DFT results

formula, symmetry, case, measured, theory, result
tantalum vanadium sulfide TaVS5, "I4mm, no. 107", at a pressure of 2 GPa, -, DFT-PBEsol, "near-Fermi-level density of states (DOS, window half-width ≈ 0.2 eV) 0.552 states/eV per atom"
SnSSe, -, "sheet, -1.2% biaxial strain in its plane", -, DFT-PBEsol, strain energy E_s 3.320 meV/atom; avg. in-plane σ_2D (tension > 0) -1.097 N/m
Sr3Pt2S7, C2/m, at 1 GPa, -, DFT-PBEsol, lattice parameter a 6.520 Å; length of lattice vector b 6.519 Å; unit cell dimension c 12.41 Å; ρ_calc 5.727 g cm⁻³; average nearest-neighbor distance 2.517 Å; mean bond length between the Pt site and its 6 nearest neighbours 2.399 Å
copper gallium aluminum oxide Cu2GaAlO4, "P2/m, no. 10", -, "CuAl0.5Ga0.5O2 (alloy, R-3m): band gap = 2.84 eV (optical absorption)", DFT-HSE06, computed E_gap 2.79 eV
Ti3TaCo12, R-3m, -, -, DFT-PBE, "near-Fermi-level density of states (DOS, window half-width ≈ 0.4 eV) 1.170 states/eV per atom"
GePb2C2, R3m, -, -, DFT (LDA), "near-Fermi-level density of states (DOS, window half-width ≈ 0.2 eV) 0.386 states/eV per atom"
LuNbO2Se2, "P-4m2, no. 115", at a pressure of 2 GPa, -, DFT (LDA), atomic volume 17.8 Å³ per atom
titanium zirconium oxide TiZrO4, "Cmmm, no. 65", -, -, DFT-PBEsol, m_h* (harmonic average over directions) 1.994 mₑ
ZnTiCSe, "R3m, no. 160", -, -, DFT-r2SCAN, computed lowest direct bandgap 1.086 eV
yttrium scandium gallium nitride YSc2GaN4, "I4/mmm, no. 139", "(100) biaxial strain, ε = -3%", -, SevenNet-l3i5 (machine-learned potential), atomic volume 11.6 Å³ per atom
Mo2SeS3, -, two-dimensional (2D) nanosheet, -, HSE06@PBE, computed E_gap 2.10 eV
In4P3As, "R-3m, no. 166", -, -, DFT-PBEsol, atomic volume 20.9 Å³ per atom